DFT (r2SCAN) run on SrPb₂SnO [P4/mmm, No. 123] finished: V/N = 25.7 Å^3/atom
MACE-MPA-0 (machine-learned potential) run on GaInSSe [R3m, No. 160] (remark: doubtful: it relaxed to a cell whose proportions differ from the given one's by over 8%) finished: V/N = 23.7 Å^3/atom
DFT (r2SCAN) run on beta-WB finished: V/N = 10.3 Å^3/atom [experiment: WB (I41/amd): volume = 10.27 Å³/atom (diffraction)]
hybrid DFT (HSE06) run on CuMgAs [P6₃mc, No. 186] finished: V/N = 19.7 Å^3/atom [experiment: CuMgAs (P4/nmm): volume = 16.31 Å³/atom (diffraction)]
hybrid DFT (HSE06) run on BSi₂As [I4̄2d, No. 122], -1.5% isotropic strain within the (001) plane finished: V/N = 15.8 Å^3/atom
DFT (r2SCAN) run on Cs₃KH₃Br [Pmmm, No. 47] finished: V/N = 36.4 Å^3/atom
hybrid DFT (HSE06) run on Hf₂CrIn [Cmmm, No. 65] finished: V/N = 19.1 Å^3/atom
DFT-PBEsol run on TaRuCoCu [F-43m] finished: V/N = 13.1 Å^3/atom
DFT (r2SCAN) run on TaRh [P4/mmm, No. 123] finished: V/N = 15.6 Å^3/atom
EAM (force field) run on MgAg2Al2 [C2/m], +3.6% biaxial strain in the (001) plane (remark: doubtful: it relaxed to a cell whose proportions differ from the given one's by over 8%) finished: V/N = 19.0 Å^3/atom
hybrid DFT (HSE06) run on MoNiGa [I4mm] finished: V/N = 13.1 Å^3/atom
HSE03 run on TiNb₅ [Cmmm, No. 65] finished: V/N = 17.7 Å^3/atom
DFT (r2SCAN) run on In3BiTe4 [I4/mmm] finished: V/N = 31.7 Å^3/atom
DFT (r2SCAN) run on FrCsTiCl6 [F-43m] finished: V/N = 31.5 Å^3/atom
rVV10 run on AgH₄WNS₄ [I4̄, No. 82] finished: V/N = 16.9 Å^3/atom
DFT-PBEsol run on Cs₂ScAlTe₄ [C2, No. 5] finished: V/N = 40.9 Å^3/atom
PET-MAD-S 1.6 (machine-learned potential) run on AlBP₂ [P4̄m2, No. 115], at p = 8 GPa finished: V/N = 14.8 Å^3/atom
DFT (r2SCAN) run on Hf₂GeN₄ [I4̄2d, No. 122], +1.2% uniaxial deformation along [001] finished: V/N = 12.8 Å^3/atom
hybrid DFT (HSE06) run on Sn₃Si₂ [Imm2, No. 44], -1% uniaxial deformation along [010] finished: V/N = 28.3 Å^3/atom
r2SCAN+rVV10 run on CaTe [P6₃/mmc, No. 194], P = 1.5 GPa, initial structure: wurtzite finished: V/N = 37.8 Å^3/atom [experiment: CaTe (Fm-3m) at ambient pressure: volume = 31.93 Å³/atom (diffraction)]
SOGGA11 run on BaCaCuGa [R3m, No. 160] finished: V/N = 38.0 Å^3/atom
PBEsol+D3(BJ) run on In2Al2NP3 [Amm2], -3% biaxial strain in the (001) plane finished: V/N = 19.1 Å^3/atom
optB86b-vdW run on Ru₃Pt₂Ni [P4/mmm, No. 123], +0.75% isotropic strain within the (100) plane finished: V/N = 13.8 Å^3/atom
DFT (r2SCAN) run on AgBSe2 [I-42d] finished: V/N = 19.1 Å^3/atom